Computed values

orthorhombic K4Nb2S11 (potassium niobium sulfide) in Pca2_1; r2SCANh; theoretical E_g^dir 2.27 eV
magnesite (MgCO3); RPBE; a-axis lattice constant 4.735 Å; unit-cell parameter c 15.573 Å [expt.: a = 4.633, c = 15.016 Å (magnesite)]
L12 Ni3Fe; B3LYP; a-axis lattice constant 3.594 Å [expt.: a = 3.552 Å (ordered Cu3Au type)]
PtHg2 in P4/mmm; r2SCANh; a-axis lattice constant 4.742 Å; unit-cell parameter c 2.953 Å [expt.: a = 4.68, c = 2.91 Å]
tetragonal Fe2As (iron arsenide) in P4/nmm; MS2; m_spin(Fe) 2.44 Bohr magnetons [expt.: ordered moment 2.05 μB (for Fe, 290 K, Fe II site)]
orthorhombic Ba2GdInTe5 (barium gadolinium indium telluride) in Cmc2_1; HSE06; net magnetization 0.78 μ_B/atom
B1 NaF; r2SCAN0; bulk modulus B_0 57 GPa [expt.: bulk modulus 48.2 GPa (single crystal, 300 K, from measured single-crystal elastic constants)]
Ni2TiIn in Fm-3m; r2SCAN+rVV10; atomic volume 13.8 Å³ per atom
tetragonal CuAs2O4 in P4_2/mbc; BLYP (remark: it relaxed far from the starting structure); shear modulus of a randomly oriented polycrystal 5.28 GPa; orientation-averaged Young's modulus 12.8 GPa; polycrystalline Poisson's ratio ν 0.208; C11 2.2 GPa; C12 0.8 GPa; C13 1.2 GPa
half-Heusler SnNiZr, at the r2SCAN geometry; PBE0; theoretical E_g^dir 1.85 eV [expt.: smallest direct gap 1.0 eV (half-Heusler, single crystal, optical reflectivity with Kramers-Kronig analysis)]
Sb2O3 in Fd-3m; B3LYP; a-axis lattice constant 11.935 Å [expt.: a = 11.16 Å (D6_1 (cubic), diffraction)]
wurtzite MgTe; HSE06+D3; a-axis lattice constant 4.505 Å; unit-cell parameter c 7.310 Å [expt.: a = 4.53, c = 7.35 Å (wurtzite)]